Computed values

FeMnNi5Pd (No. 123) by MACE-MPA-0 (machine-learned potential) -> Voigt–Reuss–Hill shear modulus 93.17 GPa, VRH-averaged elastic modulus E 238.6 GPa, elastic stiffness coefficient c11 260.4 GPa, elastic stiffness coefficient c12 136.3 GPa, elastic stiffness coefficient c13 141.1 GPa, elastic stiffness coefficient c33 271.0 GPa
ordered Ta0.8Nb0.2C (No. 166) by PET-MAD-S 1.6 (machine-learned potential) -> Voigt–Reuss–Hill shear modulus 135.8 GPa, VRH-averaged elastic modulus E 344.2 GPa, elastic stiffness coefficient c11 421.2 GPa, elastic stiffness coefficient c12 131.8 GPa, elastic stiffness coefficient c13 189.2 GPa, elastic stiffness coefficient c33 357.9 GPa
fluorite-type BaCl2 by DFT (PBEsol) -> Voigt–Reuss–Hill shear modulus 13.15 GPa, VRH-averaged elastic modulus E 34.89 GPa, elastic stiffness coefficient c11 56.66 GPa, elastic stiffness coefficient c12 22.17 GPa, elastic stiffness coefficient c44 10.95 GPa
S2Se5Sn7 (No. 12) by PET-MAD-S 1.6 (machine-learned potential) -> Voigt–Reuss–Hill shear modulus 25.98 GPa, VRH-averaged elastic modulus E 66.59 GPa
wurtzite AlSb (P63mc) by PET-MAD-S 1.6 (machine-learned potential) -> Voigt–Reuss–Hill shear modulus 27.20 GPa, VRH-averaged elastic modulus E 69.44 GPa, elastic stiffness coefficient c11 93.34 GPa, elastic stiffness coefficient c12 36.87 GPa, elastic stiffness coefficient c13 24.88 GPa, elastic stiffness coefficient c33 106.2 GPa; vs expt.: AlSb (F-43m): shear modulus = 31.9 GPa; AlSb (zincblende, F-43m): Young's modulus = 79.4 GPa (isotropic polycrystal average)
Al3AsP2 (No. 20) by PET-MAD-S 1.6 (machine-learned potential) -> Voigt–Reuss–Hill shear modulus 44.89 GPa, VRH-averaged elastic modulus E 112.3 GPa, highest zone-center phonon frequency of the computed cell 440.4 cm-1, ΔE relative to the I-4m2 configuration -1.838 meV per atom, Poisson's ratio ν_H in the Hill approximation 0.251, Vickers hardness (empirical model) 6.778 GPa
ordered HgS0.8Te0.2 (No. 119) by PET-OMat-S (machine-learned potential) -> Voigt–Reuss–Hill shear modulus 12.50 GPa, VRH-averaged elastic modulus E 34.33 GPa, elastic stiffness coefficient c11 70.85 GPa, elastic stiffness coefficient c12 24.44 GPa, elastic stiffness coefficient c13 40.03 GPa, elastic stiffness coefficient c33 54.92 GPa
BaCu2Se2 (No. 139) by DFT-LDA -> Voigt–Reuss–Hill shear modulus 30.03 GPa, VRH-averaged elastic modulus E 79.34 GPa, elastic stiffness coefficient c11 130.7 GPa, elastic stiffness coefficient c12 34.07 GPa, elastic stiffness coefficient c13 55.19 GPa
ordered Nb3In0.5Ga0.5 (No. 200) by MACE-MPA-0 (machine-learned potential) -> Voigt–Reuss–Hill shear modulus 58.67 GPa, VRH-averaged elastic modulus E 150.6 GPa, elastic stiffness coefficient c11 204.5 GPa, elastic stiffness coefficient c12 71.51 GPa, elastic stiffness coefficient c44 53.98 GPa
O3WZn (No. 12) by r2SCAN meta-GGA -> Voigt–Reuss–Hill shear modulus 49.09 GPa, VRH-averaged elastic modulus E 134.5 GPa, Poisson's ratio ν_H in the Hill approximation 0.370, longitudinal wave velocity of the polycrystalline aggregate 5.222 km/s, isotropic aggregate V_S 2.369 km/s, Debye temperature from elastic constants 354.5 K
NiO (No. 166) by MACE-MPA-0 (machine-learned potential) -> Voigt–Reuss–Hill shear modulus 116.8 GPa, VRH-averaged elastic modulus E 293.2 GPa, Poisson's ratio ν_H in the Hill approximation 0.255, longitudinal wave velocity of the polycrystalline aggregate 7.409 km/s, isotropic aggregate V_S 4.250 km/s, Debye temperature from elastic constants 661.6 K; vs expt.: shear modulus = 89.5 GPa (trigonal, single crystal, 300 K, Hill average from single-crystal constants, ultrasonic pulse), Young's modulus = 231.9 GPa (single crystal, 298 K, Voigt-Reuss-Hill average of measured pseudocubic elastic constants), Poisson's ratio = 0.278 (trigonal, single crystal, 296 K, Hill average from single-crystal constants, ultrasonic pulse), longitudinal speed of sound = 6.58 km/s (trigonal, single crystal, 296 K, Hill average from single-crystal constants, ultrasonic pulse), transverse speed of sound = 3.651 km/s (trigonal, single crystal, 296 K, Hill average from single-crystal constants, ultrasonic pulse), Debye temperature = 571.8 K (trigonal, single crystal, 300 K, from elastic constants, ultrasonic pulse)
Al2LuO6Y (No. 44) by r2SCAN meta-GGA -> Voigt–Reuss–Hill shear modulus 109.8 GPa, VRH-averaged elastic modulus E 280.2 GPa, Poisson's ratio ν_H in the Hill approximation 0.276, longitudinal wave velocity of the polycrystalline aggregate 7.194 km/s, isotropic aggregate V_S 4.000 km/s
wurtzite GaN (No. 186) by DFT (PBEsol) -> Voigt–Reuss–Hill shear modulus 106.7 GPa, VRH-averaged elastic modulus E 269.3 GPa, elastic stiffness coefficient c11 342.8 GPa, elastic stiffness coefficient c12 127.3 GPa, elastic stiffness coefficient c13 93.05 GPa; vs expt.: shear modulus = 121 GPa (hexagonal, Voigt average of measured single-crystal stiffnesses), Young's modulus = 290 GPa, C11 = 390 GPa (wurtzite, single crystal, bulk), C12 = 145 GPa (single crystal, 300 K), C13 = 106 GPa (wurtzite)
Ga2P2Sr (No. 194) by vdW-DF-C09 -> Voigt–Reuss–Hill shear modulus 45.39 GPa, VRH-averaged elastic modulus E 110.3 GPa, elastic stiffness coefficient c11 126.0 GPa, elastic stiffness coefficient c12 34.14 GPa, elastic stiffness coefficient c13 33.63 GPa, elastic stiffness coefficient c33 125.1 GPa
InN5Sc2Y2 (No. 166) by PET-OMat-S (machine-learned potential) -> Voigt–Reuss–Hill shear modulus 108.6 GPa, VRH-averaged elastic modulus E 268.2 GPa, elastic stiffness coefficient c11 333.4 GPa, elastic stiffness coefficient c12 102.1 GPa, elastic stiffness coefficient c13 79.25 GPa, elastic stiffness coefficient c33 331.9 GPa
rock-salt YN (Fm-3m) by PET-OMAD-S (machine-learned potential) -> Voigt–Reuss–Hill shear modulus 121.4 GPa, VRH-averaged elastic modulus E 289.5 GPa, elastic stiffness coefficient c11 329.2 GPa, elastic stiffness coefficient c12 70.58 GPa, elastic stiffness coefficient c44 116.4 GPa